First-principles data

DFT-LDA predicts that Ag1 Ca1 S3 Y1 (P21/m) (remark: doubtful: it includes the strain energy of another functional's geometry) has a formation energy of -1.69 eV per atom.
vdW-DF2 predicts that In3 Pt4 Rh2 Sn5 (Pm) (remark: doubtful: it includes the strain energy of another functional's geometry) has a formation energy of -0.24 eV per atom.
DFT (PBEsol) predicts that Br3 Cs1 (R-3m) has a formation energy of -1.14 eV per atom. As measured, Br3 Cs1 (Pnma) has a formation enthalpy of -432.6 kJ/mol, or -1.121 eV/atom (298.15 K, National Bureau of Standards evaluation of measurements).
HSE06 hybrid DFT predicts that Sc3 Y4 (I4/mmm) (remark: doubtful: it includes the strain energy of another functional's geometry) has a formation energy of 0.12 eV per atom.
r2SCAN-L predicts that Ge3 Ir12 Sn1 (P-42m) (remark: doubtful: it includes the strain energy of another functional's geometry) has a formation energy of -0.02 eV per atom.
DFT-LDA gives S1 Sn1 (I4/m) (remark: doubtful: it includes the strain energy of another functional's geometry) a formation energy of -0.40 eV per atom. Experimentally, S1 Sn1 (Pnma) has a formation enthalpy of -100 kJ/mol (298 K).
DFT (PBEsol) gives Ag1 I1 In2 Te3 (Cm) a formation energy of -0.31 eV per atom.
r2SCAN meta-GGA predicts that TaTi3Mo5 (Cm) has a formation energy of -0.09 eV per atom.
MS-PBEl predicts that Ge4 Pd1 Pt2 (R-3m) (remark: doubtful: it includes the strain energy of another functional's geometry) has a formation energy of -0.44 eV per atom.
PET-MAD-S 1.6 (machine-learned potential) gives Ru3PtAl4 (R-3m) a formation energy of -0.90 eV per atom.
DFT (PBEsol) gives Ca1 Cu4 Mg4 Sc1 (P-1) a formation energy of -0.05 eV per atom.
DFT (PBEsol) gives Hf4 N4 Sc1 (I4/m) a formation energy of -1.75 eV per atom.